DFT results

PET-OMat-S (machine-learned potential) predicts that CrN$_2$Nb in #166 has a lowest optical phonon frequency at Γ (imaginary shown as negative) of -187.9 cm^-1.

Measurements on OSn (P4/nmm) find a formation enthalpy of -285.8 kJ/mol (298 K, Barin thermochemical tables). rev-vdW-DF2 predicts that alpha-OSn in #129 has an E$_f$ of -1.45 eV/atom.

In experiments on FeNi (P4/mmm) at ambient pressure, the volume is 11.49 Å³/atom (diffraction). EAM (force field) gives L10 FeNi in #123 (at 10 gigapascals) a cell volume per atom of 10.7 Å³/atom.

PBE predicts that GeO$_4$Si in #216 has a theoretical band-gap energy of 4.06 eV.

PBEsol+D3 gives Au2RbK in #225 a lowest optical phonon frequency at Γ (imaginary shown as negative) of 54.06 cm^-1.

LAK gives Fe$_2$Ni$_2$Pd$_3$Pt in #38 a DOS within ~0.2 eV of E$_F$ of 0.537 states/eV per atom, a spin polarization P close to the Fermi level of -57.64 % and a largest local spin magnetic moment μ$_{spin}$ of 3.446 μ_B.

EAM (force field) predicts that Fe$_3$Pd$_5$ in #6 (remark: without LO-TO splitting) has a highest Γ-point phonon frequency of 245 cm^-1.

PBEsol gives Si5C4Ge in I-4m2 (+1.5% uniaxial strain along [001], other dimensions held) a strain-induced change in total energy of 2.716 meV/atom and a σ$_{uniaxial}$ (tensile > 0) of 4.463 GPa.

When MoSi2 (I4/mmm) is measured, the formation enthalpy is -132 kJ/mol (298 K, Knudsen effusion). PET-OMAD-S (machine-learned potential) predicts that β-MoSi2 in P6222 has an E$_f$ of -0.58 eV/atom.

SCAN predicts that B$_2$FeNi in #119 ((100) in-plane biaxial strain of +3.6%) has a DOS within ~0.2 eV of E$_F$ of 0.450 states/eV per atom, a spin polarization P close to the Fermi level of 13.27 % and a largest local spin magnetic moment μ$_{spin}$ of 1.977 μ_B.

PBE+D3 predicts that GaIn$_3$Se$_4$ in #156 has a theoretical band-gap energy of 0.33 eV.

PBEsol gives LiO$_3$Os in #167 a DOS within ~0.2 eV of E$_F$ of 0.534 states/eV per atom.

PBE predicts that Al$_2$CoRh in #123 has a net magnetization of 0.06 μ_B/atom.

PET-OMAD-S (machine-learned potential) predicts that Sc2Y2AlN5 in R3m (+0.75% biaxial strain in the (0001) plane) has a cell volume per atom of 11.9 Å³/atom.

HSE06 predicts that Mn$_2$Te$_3$ in #148 has a theoretical band-gap energy of 0.00 eV.

r2SCAN+rVV10 predicts that CuIn$_2$O$_6$Sn in #187 (at 5 gigapascals) (remark: doubtful: the average over energy may be far from the value at the Fermi level itself, and can even change the other way) has a DOS within ~0.2 eV of E$_F$ of 0.103 states/eV per atom and a spin polarization P close to the Fermi level of -45.36 %.